Calculated properties

Within PBE+D3(BJ), CdHgPCl [Pmm2] ((010) in-plane biaxial strain of +2.4%) is found to have a lowest Γ-point phonon frequency excluding acoustic modes (imaginary reported as negative) of 52.09 cm⁻¹. TaNbMo<sub>2</sub>S<sub>8</sub> [Imm2] ((010) biaxial strain, ε<sub>∥</sub> = +2%, ε<sub>⊥</sub> = 0) was studied in PBE+D3(BJ), where its average nearest-neighbor distance equals 2.445 angstrom, its min. Ta–1NN distance equals 2.452 angstrom and its longest Ta bond length in the first coordination shell equals 2.466 angstrom. Na<sub>2</sub>SnAs<sub>2</sub> [Ibam] was studied in r2SCAN, where its electron effective mass equals 0.54 m₀. HfSnO<sub>4</sub> [P-4m2] was studied in r2SCAN, where its calculated bandgap energy equals 2.51 eV. A sheet of CoNiBr4 (+2.25% biaxial strain in its plane) was studied in WC, where its maximum site-projected spin moment equals 2.486 μB. zinc-blende ZnS [F-43m] (+1.5% biaxial strain in the (001) plane) was studied in PET-OMat-S (machine-learned potential), where its cell volume per atom equals 20.5 A^3/atom. Experimentally, unstrained ZnS (F-43m) has a volume of 19.78 Å³/atom (diffraction). Within r2SCAN, Sn4Ge7Si [P3m1] is found to have a cell volume per atom of 26.5 A^3/atom. Within PBE+D3, InAlAsBi [P3m1] is found to have a cell volume per atom of 30.3 A^3/atom. MgAl<sub>7</sub> [R-3m] (constrained to the GaAl<sub>7</sub> lattice) was studied in PBE+D3, where its Fermi-level density of states equals 0.358 states/eV per atom. Within PBEsol, Sr2HfSnO6 [P4/m] (at 4 GPa) is found to have a calculated minimum direct band gap of 4.210 eV. Within r2SCAN+rVV10, TaNb2N3 [Immm] is found to have an electronic density of states near the Fermi level (within about 0.2 eV) of 0.445 states/eV per atom. Within PBE, HfReS2Se2 [P-6m2] (remark: doubtful: it includes the strain energy of another functional's geometry) is found to have a formation enthalpy of -0.68 eV atom⁻¹. Within MACE-MPA-0 (machine-learned potential), zinc-blende CdTe is found to have a cell volume per atom of 36.8 A^3/atom. In experiments on it, the volume is 34.01 Å³/atom (diffraction). Within r2SCAN, W<sub>2</sub>GeSi<sub>3</sub> [Pm] ([001] axis strained uniaxially by -3%) is found to have a calculated bandgap energy of 0.00 eV. HfS2 [Pa-3] was studied in r2SCAN+rVV10, where its calculated minimum direct band gap equals 0.961 eV. ScAlO<sub>3</sub> [R32] ([0001] axis strained uniaxially by +1.2%) was studied in rigid-ion Morse (force field), where its strain-induced change in total energy equals 1.321 meV/atom and its σ (uniaxial, tension positive) equals 3.503 GPa. LaPrV<sub>2</sub>O<sub>6</sub> [P4/mmm] was studied in CHGNet 0.3.0 (machine-learned potential), where its B<sub>0</sub> equals 161 GPa. Within PBE+U, La<sub>2</sub>MnIrO<sub>6</sub> [P2<sub>1</sub>/c] is found to have a cell parameter a of 5.617 angstrom, a b lattice parameter of 5.852 angstrom, a cell parameter along the c axis of 9.761 angstrom and a β (conventional cell) of 124.9 deg. Fe2O3 [R-3c] (+3% biaxial strain in the (0001) plane) was studied in PBEsol (remark: doubtful: the average over energy may be far from the value at the Fermi level itself, and can even change the other way), where its electronic density of states near the Fermi level (within about 0.2 eV) equals 0.836 states/eV per atom. Within WC, rutile FeF<sub>2</sub> [P4<sub>2</sub>/mnm] ((001) in-plane biaxial strain of +2%) is found to have a calculated minimum direct band gap of 0.404 eV. BaSe2 [I4/mmm] was studied in PBE, where its cell volume per atom equals 36.7 A^3/atom. Experimentally, BaSe2 (C2/c) has a volume of 33.10 Å³/atom (diffraction). Within PBE, NbMoWTiO<sub>8</sub> [Pm] is found to have an electronic density of states near the Fermi level (within about 0.4 eV) of 0.497 states/eV per atom. Within PET-OMAD-S (machine-learned potential), Ta<sub>6</sub>CN<sub>2</sub> [P312] ((10-10) in-plane biaxial strain of +0.8%) is found to have a cell volume per atom of 13.4 A^3/atom. Within PBEsol, a sheet of SnSe2 is found to have a formation enthalpy of -0.34 eV atom⁻¹.